First-principles data

chalcopyrite LiInS2 by evGW0 from r2SCAN -> Eg^dir (evGW₀) 4.08 eV [observed: LiInS2 (Pna21): band gap 3.56 eV (295 K, optical transmittance)]
cubic spinel Zn2GeO4 by evGW0 from r2SCAN -> Eg^dir (evGW₀) 4.36 eV [observed: Zn2GeO4 (R-3): band gap 4.68 eV]
calcium beryllium zinc phosphide (Ca2BeZn3P4) (P21/m) by evGW0 from r2SCAN -> Eg^dir (evGW₀) 1.86 eV
silver magnesium aluminum telluride (AgMg2AlTe4) (I-42m) by evGW0 from r2SCAN -> Eg^dir (evGW₀) 3.32 eV
Ge2TeSe (P63mc) by evGW0 from r2SCAN -> Eg^dir (evGW₀) 1.15 eV
GeSi6C7 (P63) by evGW0 from r2SCAN -> Eg^dir (evGW₀) 4.06 eV
LiAl7As6S2 (Pmc21) by evGW0 from r2SCAN -> Eg^dir (evGW₀) 3.15 eV
Na3In2(PO4)3 (C2/c) by evGW0 from r2SCAN -> Eg^dir (evGW₀) 7.16 eV
zinc beryllium selenide (Zn4Be16Se19) (I-4) by evGW0 from r2SCAN -> Eg^dir (evGW₀) 3.93 eV
lithium beryllium oxide (Li6Be2O5) (P-1) by evGW0 from r2SCAN -> Eg^dir (evGW₀) 8.93 eV
YAgScGaO5 (P31m) by evGW0 from r2SCAN -> Eg^dir (evGW₀) 4.35 eV